Computed values

## Y2Pt6Al (C2/m)
PET-MAD-S 1.6 (machine-learned potential) results
lowest Γ-point phonon frequency excluding acoustic modes (imaginary reported as negative): 46.95 cm-1

## ScIn2N3 (Cc)
r2SCAN meta-GGA results
computed largest eigenvalue gap in the neighborhood of the Fermi level: 1.638 eV
computed E_gap (HOMO-LUMO): 1.638 eV

## SrScSn (P4/nmm), (100) surface, 11.9 Å film
GGA-PBEsol results
E_vac − EF: 3.29 eV

## SnHfGe2O7 (C2, #5), neutral vacancy on the germanium sublattice (V_Ge), simulation box of 33 atoms
HSE06 hybrid DFT results
mean outward relaxation of the nearest neighbours around the defect: 0.424 Å
greatest distance moved by any host atom: 1.546 Å

## MgHfPt2As2 (I-42d, #122)
PET-OMAD-S (machine-learned potential) results
heat of formation: -0.77 eV atom⁻¹

## YFe4Ge2(100) surface (P4_2/mnm, #136), 7.1 Å thick film
GGA-PBEsol results
E_vac − EF: 4.63 eV

## Ti2CrIr (Fm-3m, #225)
r2SCAN+rVV10 results
net spin moment: 0.21 μ_B/atom

## LaFe2Si(11-20) surface (R3m, #160), 5.9 Å thick film
r2SCAN meta-GGA results
remark: doubtful
E_vac − EF: 3.57 eV

## Au2Ag(100) surface (Cmcm, #63), 8.2 Å thick film
GGA-PBEsol results
computed energy band gap: 0.00 eV

## BiSb2GaTe6 (Cm, #8)
rVV10 results
heat of formation: -0.14 eV atom⁻¹

## MgSnSi2O6 (C2/c, #15), neutral magnesium on the tin site (Mg_Sn), simulation box of 60 atoms
r2SCAN+D3(BJ)-ATM results
computed largest eigenvalue gap in the neighborhood of the Fermi level: 3.644 eV
computed E_gap (HOMO-LUMO): 3.644 eV

## PtNi2CuAl4(110) surface (P4mm, #99), 6.2 Å thick film
HSE06 hybrid DFT results
remark: doubtful
N(E) within ~0.2 eV of EF: 0.358 states/eV per atom

## Ti2RuAu (P4/mmm)
r2SCAN meta-GGA results
lattice parameter along the a axis: 3.056 Å
c-axis lattice parameter: 6.737 Å
D_calc: 10.39 g/cm^3
average distance from each atom to its closest neighbor: 2.693 Å
closest atom–atom distance: 2.644 Å

## ZrIr4Sn6 (I-42m, #121)
r2SCAN meta-GGA results
average volume per atom: 21.2 A^3/atom

## In2Ga2STe3 (R3m, #160), neutral tellurium on the indium site (Te_In) (next to 3 S and 3 Te), 32 atoms per supercell, pure elements as reference
HSE06 hybrid DFT results
remark: doubtful: it includes the strain energy of another functional's geometry
formation energy E_f: 1.28 eV

## Ru2PtNiAl4 (R-3m, #166)
PET-OMat-S (machine-learned potential) results
C44: 76.49 GPa
Poisson's ratio (Hill): 0.298
longitudinal wave speed cL in a polycrystal: 5.875 km s⁻¹
shear sound speed (polycrystalline): 3.153 km s⁻¹
ΘD (elastic): 442.0 K

## CaY2O4 (Cmcm, #63)
HSE06 hybrid DFT results
computed largest eigenvalue gap in the neighborhood of the Fermi level: 4.767 eV
computed E_gap (HOMO-LUMO): 4.767 eV

## Rh3Co4 (R-3m), (11-20) surface, 6.5 Å film
DFT-LDA results
remark: doubtful
spin polarization ratio near the Fermi energy: -20.41 %

## NaC (Immm, #71)
HSE06 hybrid DFT results
lattice parameter along the a axis: 4.151 Å
lattice constant b: 5.396 Å
c-axis lattice parameter: 6.330 Å
D_calc: 1.640 g/cm^3
average distance from each atom to its closest neighbor: 1.920 Å
closest atom–atom distance: 1.251 Å
measured: a = 4.189, b = 5.386, c = 6.401 Å (diffraction, on the paper's own axes); NaC (tetragonal, I41/acd): density = 1.575 g/cm³

## BaAg3Sb2 (C2/m, #12)
DFT-LDA results
remark: doubtful: it includes the strain energy of another functional's geometry
heat of formation: -0.38 eV atom⁻¹

## Mg3Y4Co2 (P2/m, #10)
HSE06 hybrid DFT results
average volume per atom: 24.0 A^3/atom

## K2S2O5 (P2_1/m, #11), neutral vacancy on the sulfur sublattice (V_S) (next to 2 O), simulation box of 36 atoms
r2SCAN meta-GGA results
mean outward relaxation of the nearest neighbours around the defect: -0.693 Å
greatest distance moved by any host atom: 1.445 Å

## Cu2P (Fm-3m, #225)
GGA-PBEsol results
C44: 59.18 GPa
Poisson's ratio (Hill): 0.336
longitudinal wave speed cL in a polycrystal: 5.590 km s⁻¹
shear sound speed (polycrystalline): 2.776 km s⁻¹
ΘD (elastic): 390.8 K

## Ba2SrRuSb2O6 (P-3m1)
SCAN results
N(E) within ~0.4 eV of EF: 0.282 states/eV per atom